DFT results

OFR2 gives CoFe7B4 (space group Amm2) a magnetic moment per atom of 1.18 Bohr magnetons per atom.
PBEsol predicts that CoNi5 (space group P-62m) has a magnetic moment per atom of 0.82 Bohr magnetons per atom.
PBEsol predicts that Ca2CuFeO3Se (space group P4/nmm) has a magnetic moment per atom of 0.52 Bohr magnetons per atom.
BLYP gives Ti2Mn2Ir2GaAl (space group P-4m2) a magnetic moment per atom of 0.23 Bohr magnetons per atom.
Measurements on unstrained VPt3 (Cu3Au type, Pm-3m) find a saturation moment per atom of 0.0253 μB (atomically ordered). r²SCAN-L predicts that VPt3 (space group Pm-3m) (+3% biaxial strain in the (001) plane) has a magnetic moment per atom of 0.34 Bohr magnetons per atom.
rev-vdW-DF2 gives VSe2 (space group R3m) (on the lattice of TaSe2) a magnetic moment per atom of 0.28 Bohr magnetons per atom.
PBEsol predicts that CrGaB2O6 (space group R-3) (+2.25% uniaxial strain along [0001]) has a magnetic moment per atom of 0.30 Bohr magnetons per atom.
PBEsol gives Ru3Co3Ni2 (space group Immm) (constrained to the Fe3Co3Ni2 lattice) a magnetic moment per atom of 0.58 Bohr magnetons per atom.
r2SCAN predicts that Ti4WCu3 (space group P4/mmm) (-4.5% biaxial strain in the (100) plane) has a magnetic moment per atom of 0.29 Bohr magnetons per atom.
r2SCAN predicts that Fe6GaIn (space group P4/mmm) has a magnetic moment per atom of 1.88 Bohr magnetons per atom.
HSE06 predicts that Pb2FeMoO6 (space group Fm-3m) (constrained to the Ba2FeMoO6 lattice) (remark: doubtful) has a magnetic moment per atom of 0.40 Bohr magnetons per atom.
r2SCAN predicts that CrV2CN2 (space group Fmmm) (remark: doubtful) has a magnetic moment per atom of 0.00 Bohr magnetons per atom.
TM predicts that WCo4Al3 (space group I4/mmm) has a magnetic moment per atom of 0.38 Bohr magnetons per atom.
As measured, MnCo2Ge (Fm-3m) has a saturation moment per atom of 1.28 μB. TASK gives MnCo2Ge (space group Fm-3m) a magnetic moment per atom of 1.30 Bohr magnetons per atom.
r2SCAN gives Nb2WCo5 (space group Imm2) (constrained to the Nb2WMo5 lattice) a magnetic moment per atom of 1.20 Bohr magnetons per atom.
r2SCAN gives Co3CuNi4 (space group Cm) ((001) in-plane biaxial strain of -1.5%) a magnetic moment per atom of 1.05 Bohr magnetons per atom.
r2SCAN gives NbCo3NiAg (space group Cc) a magnetic moment per atom of 0.73 Bohr magnetons per atom.
HSE06 predicts that HfVO4 (space group P4/nmm) has a magnetic moment per atom of 0.17 Bohr magnetons per atom.
PBEsol predicts that WMnFeZn (space group F-43m) has a magnetic moment per atom of 0.21 Bohr magnetons per atom.
PBEsol predicts that NaCuCoTeSe (space group P3m1) (constrained to the NaCuMnTeSe lattice) has a magnetic moment per atom of 0.49 Bohr magnetons per atom.
PBEsol gives Fe3NiS6 (space group R-3) a magnetic moment per atom of 0.28 Bohr magnetons per atom.
LDA predicts that MnP2 (space group P6/mmm) (remark: not the ground state) has a magnetic moment per atom of 0.00 Bohr magnetons per atom.
r2SCAN gives In2RuAlO6 (space group R-3) (constrained to the Bi2RuAlO6 lattice) a magnetic moment per atom of 0.10 Bohr magnetons per atom.
PBEsol predicts that CrNi6Al (space group P4/mmm) has a magnetic moment per atom of 0.14 Bohr magnetons per atom.
Experiment gives NaCrSe2 (R-3m) at ambient pressure a saturation moment per atom of 0.75 μB (single crystal, in a saturating field, 2 K, SQUID magnetometry). r2SCAN gives NaCrSe2 (space group P-3m1) (4.5 GPa) a magnetic moment per atom of 0.75 Bohr magnetons per atom.
r2SCAN predicts that Fe3Co2Al3 (space group R3m) (3 GPa) (remark: doubtful) has a magnetic moment per atom of 0.52 Bohr magnetons per atom.
HSE06+D3(BJ) gives Mo3VS8 (space group P-6m2) ((0001) in-plane biaxial strain of +0.75%) a magnetic moment per atom of 0.08 Bohr magnetons per atom.
BEEF-vdW gives Ru6Co6CuNi3 (space group Fmm2) a magnetic moment per atom of 0.76 Bohr magnetons per atom.
N12 predicts that CoPt6Ni5 (space group Immm) has a magnetic moment per atom of 0.59 Bohr magnetons per atom.
rev-vdW-DF2 predicts that Ti2VSSe5 (space group P3m1) (shear strain of +4.5% between the [11-20] and [1-100] directions) has a magnetic moment per atom of 0.11 Bohr magnetons per atom.
LDA predicts that Sr2FeO4 (space group I4/mmm) (parallel magnetic moments) has a magnetic moment per atom of 0.41 Bohr magnetons per atom.
rSCAN predicts that Pt5NiP (space group P4/mmm) has a magnetic moment per atom of 0.00 Bohr magnetons per atom.